DFT results

crystal & symmetry & system & theory & remark & V/N [Å3/atom] & experiment \\
\hline
gallium tantalate & Pnc2 & - & MACE-MPA-0 (machine-learned potential) & - & 11.0 & - \\
Al$_4$Ca$_2$SeS$_7$ & Pm & - & PET-OMAD-S (machine-learned potential) & - & 21.7 & - \\
Cs2PtF4Cl2 & I4/mmm & +2% uniaxial strain along [001] & WC & - & 21.3 & - \\
FeGaGe & F-43m & - & rSCAN & doubtful: a missing or small moment may come from starting with too little spin, or none & 14.7 & - \\
HgLiRbF$_6$ & P312 & - & r2SCAN meta-GGA & - & 17.3 & - \\
VNb3C2P2 & P3m1 & - & HSE06 hybrid DFT & - & 12.7 & - \\
MgZn4Te5 & I-4 & - & DFT (PBEsol) & - & 29.0 & - \\
PbGe2Te3 & Cm & +1% biaxial strain in the (001) plane & DFT-LDA & - & 28.1 & - \\
cristobalite-type PNO & I2$_1$2$_1$2$_1$ & - & DFT (PBEsol) & - & 12.6 & - \\
Ba2MgZnGe2 & P-4m2 & - & SG4 & - & 26.3 & - \\
Ag$_2$SbS$_3$ & Imm2 & - & DFT-LDA & - & 22.4 & - \\
infinite-layer CuCaO$_2$ & - & - & MACE-MPA-0 (machine-learned potential) & - & 12.1 & - \\
BaSi2 & I41/amd & - & WC & - & 24.9 & BaSi2 (P-3m1): volume = 25.20 Å³/atom (diffraction) \\
Al$_2$LiKSi$_2$ & P4mm & - & mBEEF & - & 22.9 & - \\
B4PAsSb2 & R3m & - & DFT (PBEsol) & - & 15.2 & - \\
TaZnF$_6$ & P312 & - & r2SCAN meta-GGA & - & 12.7 & - \\
AlMo$_2$ & I4/mmm & - & PET-MAD-S 1.6 (machine-learned potential) & - & 15.4 & - \\
ZnMg$_3$Te$_4$ & I$\bar{4}$2m & - & r2SCAN meta-GGA & - & 32.5 & - \\
Zr3TiSi4 & Pm & - & MACE-MPA-0 (machine-learned potential) & - & 17.0 & - \\
Cu3BiSe4 & I-42m & - & r2SCAN meta-GGA & - & 23.4 & - \\
IrGa2 & Fm-3m & - & vdW-DF-C09 & - & 17.1 & IrGa2 (Cmcm): volume = 15.32 Å³/atom (diffraction) \\
Lu$_3$LaN$_2$Se$_2$F$_2$ & Cm & - & r2SCAN meta-GGA & - & 18.9 & - \\
Hg$_3$La$_2$Ca & P4/mmm & - & DFT (PBEsol) & - & 27.6 & - \\
AlZn$_2$Y$_4$Cd & R$\bar{3}$m & - & r2SCAN meta-GGA & - & 23.8 & - \\